According to r2SCAN meta-GGA, cubic SnTiO3 in Pm-3m has a hole effective mass (harmonic mean over directions) of 0.370 mₑ.
At the GGA-PBE level, PdNiGe2 in Pmn21 shows an electronic density of states near the Fermi level (within about 0.2 eV) of 0.283 states/eV per atom.
At the rVV10 level, wurtzite HgSe in P63mc shows a formation energy per atom of -0.11 eV/atom. When HgSe (sphalerite, F-43m) is measured, the formation enthalpy is -59.413 kJ/mol (298 K).
According to GGA-PBE, NbBiNa₂O₆ in R3 has an average electron effective mass of 0.49 mₑ.
At the PBE+D3 level, Al₃InP₂Sb₂ in Pm (same cell size and shape as InGa₃P₂Sb₂) (remark: doubtful: the gap is so narrow that the bands may be crossed or inverted) shows a calculated VBM–CBM gap of 0.10 eV.
According to GGA-PBEsol, CaC2-type barium dioxide (under biaxial strain of +0.8% in the (100) plane) has a strain energy per atom of 0.650 meV per atom and a ⟨σ_∥⟩ (tension positive) of 1.074 GPa.
At the PBE+D3 level, Bi4Sb in I4/mmm shows a cell volume per atom of 30.5 Å³/atom.
According to GGA-PBEsol, ZnCu₆ in R3̄m (+3% biaxial (0001) strain at constant perpendicular cell length) has an electronic density of states near the Fermi level (within about 0.2 eV) of 0.292 states/eV per atom, a strain energy per atom of 20.12 meV per atom and a ⟨σ_∥⟩ (tension positive) of 8.948 GPa.
At the r2SCAN meta-GGA level, SnCuNi₂ in Amm2 (at 3 GPa) shows an electronic density of states near the Fermi level (within about 0.2 eV) of 0.566 states/eV per atom.
At the MACE-MPA-0 (machine-learned potential) level, Mo₂WN₃ in C2/m ([001], [010] shear strain component = +4.5%) shows a strain energy per atom of 12.66 meV per atom and a shear component of the stress tensor of 9.003 GPa.
At the GGA-PBEsol level, Ti₃Al₃C₄ in P3m1 shows a theoretical density of 3.725 g/cc, a mean nearest-neighbour distance of 2.055 angstrom, a length of lattice vector a of 3.094 angstrom, a c of 14.66 angstrom and a first-shell ⟨d⟩ at the Al site of 2.115 angstrom.
At the DFT-LDA level, orthorhombic indium(II) sulfide shows an incompressibility of 39 GPa.
At the GGA-PBEsol level, SrPbTi2O6 in P4mm shows a min. optical phonon freq. at Γ (imag. as negative) of 18.74 cm-1, an average ε_∞ of 6.814, a n_avg (long-wavelength limit, mean over directions) of 2.610 and an optical birefringence (extraordinary minus ordinary) of -0.120. In experiments on Pb0.5Sr0.5TiO3 (alloy), the refractive index is 2.27 (film, at 532 nm).
According to GGA-PBE, sodium bromide in P6₃/mmc (input structure in space group P6̄2m) has an energy per atom referenced to the CsCl-type structure of -93.03 meV per atom, a shear modulus (VRH average) of 8.75 GPa, a Hill Young's modulus E_H of 22.74 GPa, a ν_H of 0.300, a longitudinal wave velocity of the polycrystalline aggregate of 3.167 km/s and a v_t (polycrystal) of 1.694 km/s. When NaBr (Fm-3m) is measured, the Young's modulus is 29 GPa. When NaBr (NaCl structure, Fm-3m) is measured, the longitudinal speed of sound is 3.33 km/s (polycrystal, derived from elastic constants and density, VRH average) and the transverse speed of sound is 1.912 km/s (polycrystal, derived from elastic constants and density, VRH average). When NaBr (cubic, Fm-3m) is measured, the shear modulus is 11 GPa (polycrystal, 293 K). When NaBr (rock salt, Fm-3m) is measured, the Poisson's ratio is 0.264 (295 K, Hill average of single-crystal elastic constants, ultrasonic pulse).
At the GGA-PBE level, Ni₃Pd in Cmmm (-3.6% biaxial (100) strain at constant perpendicular cell length) shows a magnetic moment per atom of 0.55 μB/atom. In the lab, unstrained Ni0.75Pd0.25 (alloy, Fm-3m) shows a saturation moment per atom of 0.59 μB.
At the PET-OMat-S (machine-learned potential) level, delta-TiCu in P4/mmm (+1.2% uniaxial strain along [100]) shows a strain energy per atom of -0.041 meV per atom and a tension-positive uniaxial stress of -0.078 GPa.
According to HSE06@PBE, HfZrO4 in Cmmm (+3% uniaxial strain along [100], other dimensions held) has a calculated smallest direct gap of 5.484 eV.
According to GGA-PBE, WMoN2 in P-3m1 (+2% biaxial strain in the (0001) plane) has a length of lattice vector a of 2.915 angstrom, a c of 5.681 angstrom, a theoretical density of 12.23 g/cc, a mean nearest-neighbour distance of 2.198 angstrom, a smallest first-neighbour distance of molybdenum of 2.210 angstrom and a maximum first-shell bond length around molybdenum of 2.210 angstrom.
According to GGA-PBEsol, CoRu in P3m1 (under uniaxial strain of +0.8% in the [0001] direction) has a length of lattice vector a of 2.612 angstrom, a c of 20.30 angstrom, a theoretical density of 11.08 g/cc, a mean nearest-neighbour distance of 2.500 angstrom, a smallest first-neighbour distance of cobalt of 2.431 angstrom and a maximum first-shell bond length around cobalt of 2.612 angstrom.
According to r2SCAN meta-GGA, InAlP2 in P3m1 (on the lattice of InAlAs2) has an elastic tensor component C33 of 119.3 GPa, an elastic tensor component C44 of 33.34 GPa, a ν_H of 0.180, a longitudinal wave velocity of the polycrystalline aggregate of 5.478 km/s, a v_t (polycrystal) of 3.423 km/s and a θ_D^el of 381.2 K.
At the PBE+D3(BJ) level, In₅Sb₄Bi in R3m shows a cell volume per atom of 36.0 Å³/atom.
According to GGA-PBEsol, FeCr₃O₆ in R3 has a magnetic moment per atom of 0.20 μB/atom.
According to DFT-LDA, SnPd₃ in P6̄m2 (under biaxial strain of +1.2% in the (0001) plane) has an out-of-plane strain ε_⊥ for the (0001) orientation of -1.284 %.
According to r2SCAN meta-GGA, cubic strontium titanium trioxide in Pm3̄m has a cell volume per atom of 11.9 Å³/atom. Measurements on it find a volume of 11.91 Å³/atom (diffraction).